Simulation summary

formula & symmetry & system & theory & remark & result & observed \\
\hline
orthorhombic BaPbZr2O6 & Pmm2 & +1% strain along the [001] axis, no transverse cell relaxation & DFT (PBEsol) & - & calculated VBM–CBM gap 3.26 eV & - \\
monoclinic Cu2In2S3Se & C2 & - & DFT (PBEsol) & - & frequency of the lowest Γ-point optical mode (negative values denote imaginary frequencies) 66.47 1/cm & - \\
K4AgCl5 & Immm & - & DFT (PBE) & - & conduction-band effective mass 0.56 m_e & - \\
tetragonal ScSbO4 & I-4 & - & revPBE+D3(BJ)-ATM & - & Hill-averaged shear modulus G_H 4.42 GPa; aggregate Young's modulus Y (VRH) 11.27 GPa; elastic constant C11 18.20 GPa; elastic constant C12 -2.26 GPa; elastic constant C13 6.83 GPa & - \\
orthorhombic Ag2PbGeSe4 & Ama2 & in the unit cell of Ag2PbGeS4 & optB88-vdW & - & calculated lowest direct band-gap energy E_dir 0.758 eV & - \\
L10 NiCu & P4/mmm & -2.4% biaxial (001) strain at constant perpendicular cell length & DFT (r2SCAN) & - & average band velocity magnitude at E_F 3.506 10⁵ m/s; strain energy 17.31 meV per atom; mean in-plane stress σ_∥ (positive = tensile) -11.53 GPa & - \\
CdGa2S4 & Fd-3m & on the lattice of CdIn2S4 & SCAN & - & conduction-band effective mass 0.09 m_e & unstrained CdGa2S4 (I-4): electron mass = 0.19 m_e (single crystal, in the basal plane, 10 K, analysis of measured exciton spectra) \\
monoclinic BaZrSb6 & C2/m & (001) plane strained biaxially by -1.2% & DFT (PBE) & - & volume 32.0 Å3/atom & - \\
rhombohedral Hf2ZrGeO8 & R3m & - & DFT (PBE) & doubtful: it includes the strain energy of another functional's geometry & heat of formation -2.88 eV per atom & - \\
rock salt HfC & - & uniaxially strained by -1% along [001] & DFT (PBEsol) & - & frequency of the lowest Γ-point optical mode (negative values denote imaginary frequencies) 443.1 1/cm & - \\
trigonal Ga2AlAs2Sb & P3m1 & - & DFT (PBEsol) & - & elastic constant C44 32.13 GPa; ν (Hill average) 0.260; Vickers hardness (empirical model) 5.360 GPa; polycrystalline longitudinal sound velocity 4.757 km/s; aggregate shear-wave velocity V_S 2.710 km/s; θ_D^el 306.4 K & - \\
3C-SiC & F-43m & - & PET-MAD-S 1.6+D3(BJ) (machine-learned potential) & - & volume 10.2 Å3/atom & volume = 10.35 Å³/atom (diffraction) \\